compound, space group, method, result, experimental value
gamma-Ni31Si12, -, BEEF-vdW, lattice constant a 6.697 Å; lattice constant c 12.346 Å, "a = 6.671, c = 12.288 Å (hexagonal, X-ray diffraction)"
O6Os2Rb beta-pyrochlore, -, BLYP, lattice constant a 10.309 Å, "a = 10.114 Å (300 K, diffraction)"
BiCsGeS4, P2_1/c, r²SCAN+rVV10, lattice constant a 6.543 Å; lattice constant b 6.847 Å; lattice constant c 18.995 Å; cell angle β 111.41 degrees, -
pyrochlore La2Hf2O7, Fd-3m, optB88-vdW, lattice constant a 10.800 Å, a = 10.78 Å (pyrochlore)
Na3Li(SO4)2·6H2O, R3c, DFT (LDA), lattice constant a 8.187 Å; lattice constant c 29.252 Å, "a = 8.44, c = 30.19 Å"
Ba3NiO9Sb2, P6_3mc, PBE+D3, lattice constant a 5.815 Å; lattice constant c 14.403 Å, "a = 5.837, c = 14.392 Å (diffraction)"
zincblende GaN, F-43m, B3LYP, lattice constant a 4.537 Å, a = 4.5 Å (cubic)
ZnSO4·7H2O, P212121, revPBE+D3, lattice constant a 6.712 Å; lattice constant b 11.867 Å; lattice constant c 12.082 Å, -
Cs2Ag2TiS4, P42/mcm, optB88-vdW, lattice constant a 6.042 Å; lattice constant c 13.649 Å, "a = 6.024, c = 13.566 Å (153 K, X-ray diffraction)"
CdCsSe3Sm, Cmcm, revTPSS, lattice constant a 4.323 Å; lattice constant b 16.187 Å; lattice constant c 11.213 Å, "a = 4.3, b = 15.779, c = 11.201 Å (153 K, diffraction, on the paper's own axes)"
Ge3Ti5, P6_3/mcm, MS2, lattice constant a 7.513 Å; lattice constant c 5.167 Å, "a = 7.56, c = 5.23 Å (D8_8)"
cubic NNb, -, DFT (LDA), lattice constant a 4.356 Å, a = 4.377 Å (B1)